DFT (r2SCAN) run on Zr₂Rh₃Pd₃ [Pmmm], (010)-oriented surface finished: surface energy σ = 2.1 J m-2
QSGW with the vertex run on barium triselenide (BaSe₃) [P4̄2₁m] finished: fundamental gap from vertex-corrected quasiparticle self-consistent GW = 2.47 eV, vertex-corrected QSGW direct band gap = 2.55 eV; vs observed: band gap = 1.6 eV (powder, optical absorption edge), smallest direct gap = 1.7 eV (powder, optical absorption edge)
DFT (r2SCAN) run on Hg₂SnSiP₄ [I4̄] finished: heat of formation = -0.1 eV/atom
hybrid DFT (HSE06) run on chalcopyrite zinc silicon diarsenide finished: net magnetization = 0.0 Bohr magnetons per atom
DFT (r2SCAN) run on RbAu₃In₄ [P4/mmm] finished: net magnetization = 0.0 Bohr magnetons per atom
r2SCAN+rVV10 run on In₃Se₂ [R3̄m] finished: heat of formation = -0.5 eV/atom
DFT (r2SCAN) run on Cd2BeO3 [Cmc21] finished: electronic part of the relative permittivity at the r²SCAN level = 4.51
DFT (PBEsol) run on YRu₃B₂ [P6/mmm], (101̄1)-oriented surface finished: surface energy σ = 2.6 J m-2